Computed values

Crystal & Symmetry & System & Functional & Remark & Result & experiment \\
\hline
cuprite-type argentous oxide & - & - & PBEsol & doubtful & elastic constant C11 86.77 GPa; elastic constant C12 87.17 GPa; elastic constant C44 -4.22 GPa & - \\
CSi$_{2}$ & P$\bar{3}$m1, No. 164 & - & PET-OMAD-S (machine-learned potential) & - & elastic constant C11 161.2 GPa; elastic constant C12 7.43 GPa; elastic constant C13 165.1 GPa; elastic constant C33 270.3 GPa; elastic constant C44 60.01 GPa & - \\
Ca$_{4}$Fe$_{7}$Ni$_{2}$O$_{17}$ & P1, No. 1 & - & PBE+U & - & formation energy -2.1 eV/atom & - \\
Fe$_{3}$Ni$_{6}$GeSi$_{2}$ & P$\bar{3}$m1, No. 164 & - & PBEsol & - & calculated band gap 0.0 eV & - \\
Cd$_{10}$SSe$_{9}$ & Cm, No. 8 & shear strain of +4.5% between the [010] and [100] directions & PBEsol & - & hole mass (harmonic mean over directions) 0.147 m_e; energy relative to the unstrained cell 3.197 meV/atom; shear stress 0.823 GPa & - \\
CrFeO$_{3}$ & R32, No. 155 & (11$\bar{2}$0) plane strained biaxially by +1.5% & PET-OMat-S (machine-learned potential) & - & volume 11 Å³/atom & - \\
InGa$_{3}$O$_{6}$ & Cm, No. 8 & at 1.5 GPa & r²SCAN & - & calculated band gap 2.5 eV & (In0.25Ga0.75)2O3 (alloy): band gap 4.55 eV (film) \\
chalcopyrite silver aluminum diselenide & - & (110) plane strained biaxially by +3% & PBE+D3(BJ) & - & volume 25 Å³/atom & unstrained AgAlSe2 (I-42d): volume 23.83 Å³/atom (diffraction) \\
Fe$_{5}$Co$_{3}$Pt$_{2}$ & P4/mmm, No. 123 & (001) plane strained biaxially by -2% & PBEsol & - & calculated band gap 0.0 eV & - \\
Ta2O5 & Pbam & - & r²SCAN & - & calculated smallest direct gap 3.431 eV & Ta2O5 (Amm2): band gap 4.0 eV (powder, diffuse reflectance) \\
Zn2SSe & P-4m2 & - & LDA & - & calculated smallest direct gap 1.444 eV & - \\
K$_{2}$MnSe$_{2}$O$_{7}$ & P$\bar{4}$2$_{1}$m, No. 113 & - & PBE+U & - & volume 19 Å³/atom & - \\